Simulation summary

Compound; Space group; Case; Theory; Remark; Result; experimental value
Ti-Pt-Al compound TiPtAl2; #123; on the lattice of TiNiAl2; DFT (r2SCAN); -; electron-phonon resistivity at 300 K 15 μΩ·cm; -
Mn-Ga compound Mn3Ga; #225; -; HISS; -; average volume per atom 17 Å³/atom; -
Sc-Ti-Fe-Re compound ScTiFe3Re; #160; -; MACE-MPA-0 (machine-learned potential); not the ground state; "VRH shear modulus G 64.40 GPa; Hill Young's modulus EH 170.6 GPa; largest normal-mode wavenumber at the simulation cell's Brillouin-zone center 309.0 cm-1; mixing energy relative to ScTiFe4 and ScTiRe4 in the F-43m structure 26.93 meV/atom; polycrystalline Poisson's ratio ν (Hill average) 0.324; speed of sound (longitudinal, polycrystalline) 5.372 km/s"; -
lead zirconium oxide (PbZrO3); #11; at 8 GPa; r²SCAN+rVV10; -; average volume per atom 13 Å³/atom; PbZrO3 (Pbam) at ambient pressure: volume 14.25 Å³/atom (300 K, diffraction)
ordered Ge1.5Si1.5C; #25; at 1.5 GPa; GFN1-xTB (tight binding); -; average volume per atom 17 Å³/atom; -
magnesium osmium ruthenium oxide (Mg2OsRuO8); #3; -; DFT (r2SCAN); -; "theoretical density 6.004 g/cm^3; average nearest-neighbor distance 1.891 Å; length of lattice vector a 4.578 Å; length of lattice vector b 5.616 Å; c 5.037 Å; conventional unit-cell parameter β 92.14 degrees"; -
ordered InP0.25As0.75; #25; -; hybrid DFT (HSE06); -; heat of formation -0.4 eV per atom; -
La-Au-Sn compound LaAuSn; #186; -; vdW-DF; -; average volume per atom 28 Å³/atom; -
MnP-type NiSi; -; +4.5% biaxial strain in the (001) plane; BEEF-vdW; -; calculated energy gap 0.0 eV; unstrained NiSi (Pnma): band gap 0 eV (metallic, no gap)
Nb4B2SnTe; #187; +2.4% uniaxial strain along [11-20], other dimensions held; DFT (PBEsol); -; min. optical phonon freq. at Γ (imag. as negative) 85.27 cm-1; -
strontium tungsten oxide (Sr3W2O9); #166; -; PET-MAD-S 1.6+D3(BJ) (machine-learned potential); -; "VRH shear modulus G 68.98 GPa; Hill Young's modulus EH 175.5 GPa; single-crystal elastic constant C11 248.5 GPa; single-crystal elastic constant C12 83.33 GPa; single-crystal elastic constant C13 71.69 GPa; single-crystal elastic constant C33 211.2 GPa"; -
Hf-Pt-Cu-In compound HfPtCuIn; #216; -; mBEEF; -; heat of formation -0.7 eV per atom; -
Mo2AlRh; Pmm2; -; DFT (r2SCAN); -; calculated energy gap 0.0 eV; -
TaSi; Cmcm; -; HISS; -; average volume per atom 15 Å³/atom; -
LiCu2BiS4; I-42m; -; r²SCAN-L; doubtful: it includes the strain energy of another functional's geometry; heat of formation -0.5 eV per atom; -
Sc-Ta-Ru compound ScTa2Ru3; #123; -; DFT (PBEsol); -; average volume per atom 16 Å³/atom; -
TaSi2C3; P3m1; -; hybrid DFT (HSE06); -; D(E) averaged from about 0.2 eV below to about 0.2 eV above EF 0.267 states/eV per atom; -
KBaBi; F-43m; -; AM05; -; refractive index difference ne − no 0.000; -
barium telluride (BaTe3); #63; -; MS2; -; calculated energy gap 0.2 eV; -
Sc-Au-Zn compound Sc4AuZn3; #123; -; DFT (PBEsol); -; "D(E) averaged from about 0.2 eV below to about 0.2 eV above EF 0.731 states/eV per atom; VRH shear modulus G 49.64 GPa; Hill Young's modulus EH 126.2 GPa; single-crystal elastic constant C11 175.5 GPa; single-crystal elastic constant C12 28.77 GPa; single-crystal elastic constant C13 72.06 GPa"; -
V-Ir compound VIr7; #225; -; SevenNet-0 (machine-learned potential); -; bulk modulus B 308 GPa; -
HP-Bi2O3; -; +1.6% biaxial strain in the (10-10) plane; DFT (LDA); -; "energy difference ΔE with respect to the unstrained lattice 2.827 meV/atom; half-trace of the in-plane stress tensor (compression negative) 1.768 GPa"; -
In3GaN2As2; #8; -1% biaxial strain in the (010) plane; DFT (r2SCAN); -; "energy difference ΔE with respect to the unstrained lattice 2.291 meV/atom; half-trace of the in-plane stress tensor (compression negative) -1.864 GPa"; -
BaCdOSe; P63mc; -; DD-RSH-CAM; -; calculated min. direct gap 3.151 eV; -